Simulation summary

| Crystal | Symmetry | Case | measured | Theory | Remark | Volume [Å³ per atom] |
|---|---|---|---|---|---|---|
| orthorhombic ordered ZnS0.6Se0.4 | Imm2, No. 44 | - | - | PBE | - | 19.1 |
| hexagonal ruthenium niobium sulfide (RuNbS4) | P-6m2, No. 187 | - | - | LDA | - | 17.3 |
| trigonal lutetium copper indium oxide (LuCu2InO4) | P-3m1, No. 164 | - | - | r2SCAN+D3(BJ) | - | 13.9 |
| tetragonal SnSi5Ge6 | P-4m2, No. 115 | - | - | PET-OMAD-S (machine-learned potential) | - | 22.3 |
| tetragonal lithium indium antimonide (Li2InSb) | P4/mmm, No. 123 | +1.6% (001) biaxial strain | - | SCAN | doubtful: the k-mesh, or the interpolation on it, may be too coarse | 20.1 |
| orthorhombic niobium hafnium silicide (NbHf7Si8) | Pmmm, No. 47 | - | - | PBEsol | - | 16.8 |
| tetragonal potassium palladium bromide (K2PdBr4) | P4/mmm, No. 123 | - | volume 33.79 Å³/atom (diffraction) | r²SCAN | - | 34.0 |
| B2 AlIr | Pm-3m, No. 221 | - | - | PBE | - | 13.7 |